Computed values

[WC] Ir₃Ti₅ [#229]: formation energy = -0.73 eV per atom
[DFT (PBEsol)] KLuTe₄ [#125]: shear modulus (Hill average) = 17.39 GPa, Young's modulus (Hill average) = 43.84 GPa, elastic constant C11 = 69.84 GPa, elastic constant C12 = 42.13 GPa, elastic constant C13 = 10.92 GPa, elastic constant C33 = 36.48 GPa
[BEEF-vdW] Ag₄Ga₄SSeTe₆ [#6] (remark: doubtful: it includes the strain energy of another functional's geometry): formation energy = -0.09 eV per atom
[MS-PBEl] Heusler-type trimanganese silicide, +1% (001) biaxial strain: density of states within about 0.2 eV of the Fermi level = 0.468 states/eV per atom, mean Fermi velocity = 2.748 10⁵ m/s, spin polarisation near the Fermi level = -89.58 %, largest spin moment on one atom = 1.398 μB [measured: unstrained Mn3Si (Fm-3m): ordered moment 1.72 μB (single crystal, for Mn, single-crystal neutron diffraction)]
[optB88-vdW] MgFeIrSn [F-43m]: volume = 16.1 Å³ per atom
[hybrid DFT (HSE06)] Ag₂Al₆MoNi [#38]: volume = 15.0 Å³ per atom
[DFT (LDA)] CoFePdPt [#47]: density of states within about 0.2 eV of the Fermi level = 0.801 states/eV per atom, mean Fermi velocity = 3.350 10⁵ m/s, spin polarisation near the Fermi level = -50.66 %, largest spin moment on one atom = 2.865 μB
[hybrid DFT (HSE06)] B19 IrW, +2.4% strain applied along the [001] axis: density of states within about 0.2 eV of the Fermi level = 0.517 states/eV per atom, energy relative to the unstrained cell = 14.78 meV/atom, uniaxial stress, positive in tension = 12.88 GPa
[DFT (LDA)] MoRu [#166]: density of states within about 0.2 eV of the Fermi level = 1.000 states/eV per atom, mean Fermi velocity = 5.682 10⁵ m/s
[PBEsol+DMFT] FeIS₂ [#12], +3% (001) biaxial strain: largest lasting moment of a d shell in the paramagnet = 0.679 μB, largest instantaneous moment of a d shell = 1.708 μB, mass enhancement of the quasiparticles = 1.679
[MACE-MPA-0 (machine-learned potential)] NTi₂Tl [#160]: elastic constant C44 = 49.20 GPa, Poisson's ratio (Hill average) = 0.284, longitudinal speed of sound in a polycrystal = 5.234 km/s, transverse speed of sound in a polycrystal = 2.872 km/s, elastic Debye temperature = 387.1 K
[DFT (PBEsol)] Pt4CuAl5 [P4/mmm]: density of states within about 0.2 eV of the Fermi level = 0.287 states/eV per atom
[DFT (LDA)] BiO₆Ru₂ [#162] (remark: doubtful: the average over energy may be far from the value at the Fermi level itself, and can even change the other way): density of states within about 0.2 eV of the Fermi level = 0.803 states/eV per atom
[hybrid DFT (HSE06)] BaCaAl4Se4Te4 [C222]: volume = 30.9 Å³ per atom
[PBEsol+DMFT] C₃Cr₂Ti₂ [#166]: largest lasting moment of a d shell in the paramagnet = 0.351 μB, largest instantaneous moment of a d shell = 1.932 μB, mass enhancement of the quasiparticles = 1.262
[optB88-vdW] cubic strontium titanate, -2.4% (111) biaxial strain: energy relative to the unstrained cell = 17.07 meV/atom, mean in-plane stress, positive in tension = -9.657 GPa
[r2SCAN+D3(BJ)] SeTe₂ [#160], +2.4% (0001) biaxial strain: volume = 31.6 Å³ per atom
[DFT (LDA)] bismuth oxyiodide, atomically thin sheet, +0.75% equibiaxial in-plane strain: hole mass (harmonic mean over directions) = 0.469 m_e, energy relative to the unstrained cell = 1.056 meV/atom, mean in-plane stress, positive in tension = 0.935 N/m
[hybrid DFT (HSE06)] HgPbZn2Te4 [C2/m]: theoretical band gap = 0.00 eV
[DFT (r2SCAN)] BaBi₂Zn₂ [#164]: density of states within about 0.2 eV of the Fermi level = 0.063 states/eV per atom
[DFT (LDA)] Mg₂S₃SeZn₂ [#160]: mean electron effective mass = 0.18 electron masses
[DD-PBE0] BaCdF₈H₄ [#22]: theoretical band gap = 11.24 eV
[r2SCAN+rVV10] Au₂GaY₄Zn [#166]: formation energy = -0.72 eV per atom
[DFT (PBEsol)] C₂SiTi [#186], in the HfSiC₂ lattice: theoretical smallest direct gap = 1.192 eV
[SevenNet-0 (machine-learned potential)] CrMnPt6 [P4/mmm], +2% biaxial strain in the (110) plane: energy relative to the unstrained cell = 9.101 meV/atom, mean in-plane stress, positive in tension = 4.906 GPa
[PET-OMat-S (machine-learned potential)] cubic perovskite lithium tantalate: longitudinal speed of sound in a polycrystal = 7.278 km/s, transverse speed of sound in a polycrystal = 4.033 km/s, elastic Debye temperature = 577.6 K [measured: LiTaO3 (R3c): longitudinal speed of sound 6.19 km/s (acoustic velocity for backward Brillouin scattering); LiTaO3 (trigonal, R3c): transverse speed of sound 3.514 km/s (298 K, Hill average of single-crystal elastic constants), Debye temperature 527.6 K (298 K, from elastic constants, Hill average of measured adiabatic single-crystal elastic constants)]
[r2SCAN+D3(BJ)] AsBPSb [#160]: volume = 18.4 Å³ per atom
[optB88-vdW+U] Au2HgSiSSe3 [Cm] (remark: doubtful): hole mass (harmonic mean over directions) = 0.462 m_e
[DFT (r2SCAN)] dicobalt germanide [#62], magnetic ordering: ferromagnetic: net magnetic moment = 0.56 μB per atom
[hybrid DFT (HSE06)] GdCdAsO [P4/nmm]: largest spin moment on one atom = 6.851 μB
[PET-OMat-S (machine-learned potential)] V2WMo2 [R-3m]: bulk modulus = 234 GPa
[hybrid DFT (HSE06)] AlGePt₅ [#123], in the Pt₅InGe lattice: bulk modulus = 170 GPa